We ran r2SCAN on pseudowollastonite (calcium metasilicate) in C2/c, no. 15 and found that its V/N is 13.2 Å^3/atom. As measured, CaSiO3 (C2/c) has a volume of 13.28 Å³/atom (diffraction).
We ran r2SCAN+rVV10 on Rh3Pt3Sn2Bi4 in C2/m and found that its V/N is 20.9 Å^3/atom.
When AgCu₂TaTe₂S₂ in Cmm2, no. 35 is calculated with r2SCAN, the V/N is 25.8 Å^3/atom.
When TlScW₂O₈ in P3̄m1, no. 164 is calculated with r2SCAN+rVV10, the V/N is 17.8 Å^3/atom.